Crystal & Symmetry & System & Theory & Remark & Result & measured \\
\hline
PbSnS₃ & C2/m & - & r2SCAN & - & volume 25.8 Å³ per atom & - \\
Ag₂CuAl₉ & P3̄m1 & - & EAM (force field) & - & bulk modulus 102 GPa & - \\
Al₂B₂P₃As & P3m1 & - & HISS & - & calculated smallest direct gap 1.461 eV & - \\
Al₅P₃AsSb & R3m & - & PBEsol & doubtful: the gap is so narrow that the bands may be crossed or inverted & calculated band gap 0.04 eV & - \\
PdAu₂Zn₂ & R3̄m & under 6 GPa & r2SCAN & - & lowest optical phonon at the zone centre (negative if imaginary) 100.8 cm⁻¹ & - \\
Zr₂Pt₂GaAs & I4̄2d & fixed Zr₂Pt₂GaSb cell & r2SCAN & - & calculated band gap 1.15 eV & - \\
Sr₂CaBN₃ & P4/mmm & - & LDA & - & energy of formation -1.49 eV per atom & - \\
ZnS & P63mc & +1% uniaxial strain along [1-100], other dimensions held & r²SCAN+D3(BJ)-ATM & - & calculated smallest direct gap 2.702 eV & unstrained ZnS (sphalerite, F-43m): band gap = 3.6 eV \\
PS₂ & C2 & - & SCAN+rVV10 & - & calculated band gap 2.14 eV & - \\
Mg₅CdZn₄Sn₂ & I4/mmm & +2.4% biaxial strain parallel to (001) & PET-OMat-S (machine-learned potential) & - & volume 20.5 Å³ per atom & - \\
MoCu & Pmmn & - & WC & - & density of states within about 0.2 eV of the Fermi level 0.633 states/eV per atom; mean Fermi velocity 4.065 10⁵ m/s & - \\
AcInS₂ & P2₁/m & - & r2SCAN & - & hole mass (harmonic mean over directions) 0.858 m_e & - \\
RbAgBr₂ & P4/nmm & fixed CsAgBr₂ cell & mBEEF & - & calculated smallest direct gap 2.840 eV & - \\
SnHg₂ZnS₄ & I4̄2m & - & mBEEF & - & volume 26.1 Å³ per atom & - \\
NbPd & P4/nmm & - & MS-B86bl & - & volume 16.4 Å³ per atom & - \\
W₄S₃Se₅ & P3m1 & +1.2% biaxial strain parallel to (0001) & r²SCAN+D3(BJ) & - & energy relative to the unstrained cell 4.565 meV/atom; mean in-plane stress, positive in tension 3.064 GPa & - \\
BaNi2SbAs & I4mm & - & HSE06 & without LO-TO splitting & top optical phonon 240 cm⁻¹ & - \\
LuSF & P4/nmm & - & GAM & - & calculated smallest direct gap 1.917 eV & - \\
SrPd2In & R-3m & - & r2SCAN & - & resistivity at 300 K 9.7 μΩ cm & - \\
CN & Pnnm & -3% biaxial strain parallel to (010) & HSE06 & - & volume 5.8 Å³ per atom & - \\
Sc₂RuNi & P4/mmm & under 5 GPa & r2SCAN & - & volume 15.4 Å³ per atom & - \\
tetragonal zircon BiVO4 & I41/amd & +0.75% biaxial strain in the (001) plane & r2SCAN & - & volume 14.5 Å³ per atom & unstrained BiVO4 (I41/amd): volume = 14.63 Å³/atom (diffraction) \\
Mg₄HgSeTe₄ & I4̄ & - & HSE06 & - & calculated smallest direct gap 2.487 eV & - \\
CaAg₂Ge & R3̄m & - & PBEsol & - & density of states within about 0.2 eV of the Fermi level 0.286 states/eV per atom; mean Fermi velocity 7.235 10⁵ m/s; shear modulus (Hill average) 19.48 GPa; Young's modulus (Hill average) 50.75 GPa; elastic constant C11 121.1 GPa; elastic constant C12 50.73 GPa & - \\
RbCuO₂ & Cmcm & - & SevenNet-l3i5 (machine-learned potential) & - & volume 20.2 Å³ per atom & volume = 19.50 Å³/atom (diffraction) \\
CuSiO₃ (copper metasilicate) & Pmma & - & HSE06 & not the ground state & calculated band gap 3.81 eV & CuSiO3 (dehydrated dioptase, R-3): band gap = 3.52 eV (powder, 300 K, UV-VIS reflectance) \\
ZrTa₂Ga₄ & I4/mmm & - & LDA & - & density of states within about 0.2 eV of the Fermi level 0.263 states/eV per atom & - \\
BeCuF4 & P21/c & - & r2SCAN & - & energy of formation -2.49 eV per atom & - \\
alpha-beryllium sulphate & - & under 3 GPa & PBEsol & - & volume 10.9 Å³ per atom & BeSO4 (I-4) at ambient pressure: volume = 11.59 Å³/atom (diffraction) \\
Cd₂ZnSeS₂ & Cmc2₁ & - & Stillinger-Weber (force field) & - & highest zone-centre vibration of the computed cell 428.6 cm⁻¹ & - \\
Ca₃Sc₂O₇ & I4/mmm & - & r2SCAN & - & lowest optical phonon at the zone centre (negative if imaginary) -125.6 cm⁻¹ & - \\
PtZn₂Ga & P4/mmm & - & r²SCAN+SOC & doubtful & mean Fermi velocity 9.768 10⁵ m/s & - \\